CuIr2 (P-3m1)
functional: optB88-vdW
density of states within about 0.2 eV of the Fermi level: 0.742 states/eV per atom
mean Fermi velocity: 5.597 10⁵ m/s

LaCu4Pd (F-43m, cubic)
functional: LDA
density of states within about 0.2 eV of the Fermi level: 0.523 states/eV per atom

TiTaAgAl (Pmmm)
functional: rMS-RPBEl
density of states within about 0.2 eV of the Fermi level: 0.827 states/eV per atom
mean Fermi velocity: 3.715 10⁵ m/s

Ti2V2N3 (C2/m, monoclinic)
functional: SOGGA
density of states within about 0.2 eV of the Fermi level: 0.505 states/eV per atom

AgLa3Y2 (P4/mmm, tetragonal)
functional: vdW-DF-cx
density of states within about 0.2 eV of the Fermi level: 1.522 states/eV per atom

Ni8Sn (I4/mmm, tetragonal)
functional: LDA
density of states within about 0.2 eV of the Fermi level: 1.546 states/eV per atom
spin polarisation near the Fermi level: -36.04 %
largest spin moment on one atom: 0.261 μB

Mn2GaC MAX phase (P6_3/mmc, hexagonal)
functional: LDA
density of states within about 0.2 eV of the Fermi level: 0.726 states/eV per atom
spin polarisation near the Fermi level: -6.99 %
largest spin moment on one atom: 1.392 μB
expt.: Mn2GaC (P63/mmc): ordered moment 1.51 μB (film, 150 nm, for Mn, 300 K, neutron diffraction)

PbSi3Ge4 (R3m, rhombohedral), -1.5% (0001) biaxial strain
functional: LAK
density of states within about 0.2 eV of the Fermi level: 0.131 states/eV per atom